Sc2TiO5 (Cmc2_1, no. 36) by DFT (r2SCAN) -> volume 12.5 Å³/atom
TaGa (P4/mmm, no. 123) by r2SCAN+rVV10 -> volume 16.1 Å³/atom
zirconium monosilicide (Fm-3m, no. 225), nonmagnetic calculation by DFT (r2SCAN) -> volume 19.7 Å³/atom; vs experiment: ZrSi (Cmcm): volume 17.49 Å³/atom (diffraction)
Ti6C (P-31m, no. 162) by DFT (r2SCAN) -> volume 15.8 Å³/atom
1T-hafnium(IV) sulfide by rev-vdW-DF2 -> volume 22.1 Å³/atom
K4CoMo3O12 (P-1, no. 2) by r2SCAN+U -> volume 17.5 Å³/atom
half-Heusler MgPdSb by DFT (r2SCAN) -> volume 20.8 Å³/atom
Sr2Zn3O5 (Immm, no. 71) by HSEsol -> volume 12.6 Å³/atom